PBE+D3(BJ) gives a sheet of Sb2S3 in R-3m (3 layers) a theoretical direct gap E_g,dir of 0.393 eV. When bulk Sb2S3 (Pnma) is measured, the smallest direct gap is 1.72 eV (single crystal, direct, optical absorption).

DFT-PBEsol gives a (010)-oriented YPb2VO6 surface in #38 (9.3 Å film) a theoretical direct gap E_g,dir of 2.532 eV.

vdW-DF gives a sheet of GaS in R-3m (2 layers) a theoretical direct gap E_g,dir of 2.342 eV. Measurements on GaS (3-layer polytype, R-3m) find a band gap of 2.55 eV (film, room-temperature photoluminescence).

non-SCC DFTB+LJ (tight binding) gives the (11-20) surface of w-BN in P63mc (7.7 Å film) a theoretical direct gap E_g,dir of 4.787 eV. Measurements on BN (hexagonal (h-BN), P63/mmc) find a smallest direct gap of 6.45 eV (film, doped, 300 K, photocurrent excitation spectroscopy).